Computed values

GAM run on 3R-niobium disulfide in R3m, No. 160, +3% [112̄0]/[0001] shear strain finished: density of states within about 0.2 eV of the Fermi level = 0.969 states/eV per atom, mean Fermi velocity = 2.088 10⁵ m/s
PET-OMAD-S (machine-learned potential) run on Ag₄Zn₂Si₂Se₃S₅ in P1, No. 1, uniaxial strain ε = +1.5% along [100] finished: energy relative to the unstrained cell = 1.260 meV/atom, uniaxial stress, positive in tension = 1.262 GPa
PBEsol run on CoGa2Se4 in I-42m, +0.75% biaxial strain in the (001) plane finished: highest zone-centre vibration of the computed cell = 271.8 cm⁻¹, largest spin moment on one atom = 2.030 μB, energy relative to the unstrained cell = 0.559 meV/atom, mean in-plane stress, positive in tension = 0.514 GPa
PBEsol run on magnesium beryllium selenide Mg₃BeSe₄ in P4̄3m, No. 215 finished: electron effective mass = 0.19 electron masses
r2SCAN run on Cd2Zn3S3Se2 in R3m finished: volume = 23 Å³ per atom
SCAN run on ScCuSe2 in R-3m (remark: doubtful: it includes the strain energy of another functional's geometry) finished: formation energy = -1.1 eV per atom
HSE06 run on barium platinum copper germanide BaPtCuGe₂ in I4̄m2, No. 119 finished: formation energy = -0.6 eV per atom
r2SCAN run on zinc telluride in P6₄22, No. 181 finished: volume = 26 Å³ per atom; vs expt.: ZnTe (F-43m): volume 28.22 Å³/atom (diffraction)
r2SCAN run on intermetallic SrRhZnAl₂ in I4mm, No. 107 finished: density = 5.151 g/cm³, mean distance to the nearest neighbour = 2.646 Å, lattice constant a = 4.221 Å, lattice constant c = 11.21 Å, mean distance from the Rh site to its 5 nearest neighbours = 2.501 Å
HSE06+D3 run on C₂H₆Zn in P2₁/c, No. 14, pressurized to 2 GPa finished: calculated smallest direct gap = 5.683 eV
r2SCAN run on palmierite-type Ba3Nb2O8 in R-3m, -2.4% biaxial strain in the (0001) plane, other dimensions held (remark: without LO-TO splitting) finished: highest zone-center phonon = 874 cm⁻¹
MACE-MPA-0 (machine-learned potential) run on Pd2Sn3 in P-3m1 finished: formation energy = -0.4 eV per atom